Measurements on CdTe (F-43m) find a volume of 34.01 Å³/atom (diffraction). Within PET-MAD-S 1.6 (machine-learned potential), CdTe (I4/mmm) is found to have a volume of 28 Å^3/atom.
Within PET-OMat-S (machine-learned potential), Nb3AlC2 (P63/mmc) is found to have a volume of 14 Å^3/atom.
Within DFT-PBEsol, TaNbCo6 (P4/mmm) (+2% uniaxial strain along [100]) is found to have a cell length c of 7.126 Å, a mass per unit volume of 11.22 g/cm³, a nearest-neighbor distance averaged over all atoms of 2.519 Å, a minimum first-shell coordination distance d_min of Ta of 2.522 Å, a maximum first-shell bond length around tantalum of 2.554 Å and a mean transverse strain ε_trans of -0.614 %.
Within DFT-r2SCAN, ordered Hf0.25Zr0.75S2 (P1, #1) is found to have a mass per unit volume of 4.776 g/cm³, a nearest-neighbor distance averaged over all atoms of 2.543 Å, a lattice parameter a of 6.140 Å, a b-axis length of 6.366 Å, a cell length c of 6.393 Å and an average distance from the S site to its first coordination shell of 2.617 Å.
Within PBE+SOC, rock salt zirconium mononitride (Fm-3m, #225) is found to have a density of states N(E) averaged over approximately EF ± 0.2 eV of 0.331 states/eV per atom and a mean Fermi velocity ⟨vF⟩ of 10.19 10⁵ m/s.
ordered CuGa0.5Al0.5O2 (C2/m, #12) was studied in DFT-PBE, where its electron band mass equals 0.51 mₑ.
Within LAK, Pb2MoO5 (C2/m) (+2% uniaxial strain along [010], other dimensions held) is found to have a mh* (harmonic average over directions) of 2.273 mₑ.
Within MACE-MPA-0 (machine-learned potential), In1 N4 Y3 (R-3m, #166) is found to have a volume of 14 Å^3/atom.
LaNi2Ge2 (I4/mmm) was studied in LAK (remark: doubtful: it includes the strain energy of another functional's geometry), where its E_form equals -0.6 eV/atom.
Within DFT-PBEsol, S4 Sc2 Zn1 (Fd-3m, #227) is found to have a volume of 20 Å^3/atom.
Bi1 K1 O6 Ru2 (Imm2, #44) was studied in DFT-PBEsol, where its magnetic moment per atom equals 0.3 μ_B/atom.
Within DFT-PBE, O5 Sb1 Ta1 (I4mm, #107) (P = 2.5 GPa) is found to have an electron band mass of 0.90 mₑ.
W3Mo5 (C2/m) (+2.25% shear strain between [001] and [010]) was studied in DFT-PBEsol, where its nearest-neighbor distance averaged over all atoms equals 2.702 Å, its minimum first-shell coordination distance d_min of W equals 2.703 Å and its maximum first-shell bond length around tungsten equals 2.738 Å.
When ZrS2 (C6, P-3m1) is measured, the band gap is 1.68 eV (indirect). zirconium(IV) sulfide (P2_1/c, #14) was studied in HSE06@PBE, where its theoretical bandgap energy equals 1.5 eV.
When unstrained Sc2O3 (Ia-3) is measured, the volume is 11.89 Å³/atom (296 K, diffraction). scandium(III) oxide (R-3c, #167) (-1% strain applied along the [1-100] axis) was studied in PET-OMat-S (machine-learned potential), where its volume equals 12 Å^3/atom.
Within PBE+D3(BJ), W2S3Te (Imm2) is found to have an E_form of -0.7 eV/atom.